K3Ag3BiP (space group R3m, #160) was studied in DFT-r2SCAN, where its directionally averaged hole effective mass (harmonic mean) equals 0.681 m₀, its highest Γ-point phonon frequency of the simulation cell equals 297.6 cm-1 and its mixing energy relative to K3Ag3Bi2 and K3Ag3P2 in the R-3m structure equals 15.44 meV per atom.
Within DFT-HSE06, SrHg2Ge2 (space group I4/mmm, #139) (remark: without LO-TO splitting) is found to have a maximum zone-center phonon frequency (no LO-TO splitting) of 139 cm-1.
When TiO2 (P42/mnm) is measured, the highest zone-centre phonon is 826 cm⁻¹ (rutile, Raman). rutile TiO2 (space group P42/mnm) was studied in AM05 (remark: without LO-TO splitting), where its maximum zone-center phonon frequency (no LO-TO splitting) equals 788 cm-1.
Within optB88-vdW, Li2MgZnN2 (space group R3m) is found to have an enthalpy of formation of -0.79 eV atom⁻¹.